{"formula": "BaY2Ge3O10", "sg": "P21/m", "case": "at 300 K", "xc": "r2SCAN", "frequency below which phonons contribute 50% of κL in 100 nm grains [cm-1]": 59, "frequency below which phonons contribute 90% of κL in 100 nm grains [cm-1]": 231}
{"formula": "chromium aluminum boride Cr₃AlB₄", "sg": "Pmmm", "xc": "r2SCAN", "relative volume increase due to zero-point motion [% of volume]": 0.94, "average atomic volume at 300 K [Å³/atom]": 8.83, "crystal density (300 K) [g/cm^3]": 5.31, "static bulk modulus [GPa]": 219, "0 K bulk modulus [GPa]": 210, "300 K bulk modulus [GPa]": 208, "expt.": "volume = 8.83 Å³/atom (diffraction)"}
{"formula": "strontium chromium niobium oxide Sr₂CrNbO₆", "sg": "Fm-3m", "xc": "r2SCAN+U", "theoretical bandgap energy [eV]": 2.11, "expt.": "band gap = 2.36 eV (diffuse reflectance)"}
{"formula": "ZnAlF5·2H2O", "sg": "Imma", "xc": "HSE06", "high-frequency dielectric constant": 2.05, "real part of the refractive index": 1.43, "refractive index anisotropy (Δn)": 0.041, "sub-gap reflectivity R": 0.032, "high-frequency polarizability α∞ [Å³ per formula unit]": 7.45}
{"formula": "cesium gold silicide Cs₃AuSi₄", "sg": "Pmmn", "xc": "r2SCAN", "rms atomic displacement of cesium per Cartesian direction at 0 K [Å]": 0.054, "rms atomic displacement of gold per Cartesian direction at 0 K [Å]": 0.040, "rms atomic displacement of silicon per Cartesian direction at 0 K [Å]": 0.061}
{"formula": "BaSrMn2O6", "sg": "P63/mmc", "xc": "r2SCAN+U", "highest phonon frequency ω_max [cm-1]": 771, "centroid of the phonon DOS [cm-1]": 341, "TD derived from the average phonon frequency [K]": 654, "width of the widest forbidden frequency range between phonon bands [cm-1]": 0, "E_ZPE [meV atom⁻¹]": 63.4, "specific heat at constant volume at 298 K [J/(g K)]": 0.451}
{"formula": "MgZnS2", "sg": "P-4m2", "case": "at 300 K", "xc": "r2SCAN", "median MFP of heat-carrying phonons [nm]": 98, "median group speed of heat-conducting phonon modes [km s⁻¹]": 2.9, "κ-weighted median phonon relaxation time [ps]": 30}
{"formula": "barium zinc oxide Ba₃ZnO₄", "sg": "R-3c", "case": "valence-band holes", "xc": "HSE06 with spin–orbit coupling", "Seebeck coefficient (1e+18 cm⁻³ doping, 600 K) [uV/K]": 757, "Seebeck coefficient (1e+19 cm⁻³ doping, 600 K) [uV/K]": 558, "Seebeck coefficient (1e+20 cm⁻³ doping, 600 K) [uV/K]": 361, "Seebeck coefficient (1e+21 cm⁻³ doping, 600 K) [uV/K]": 174}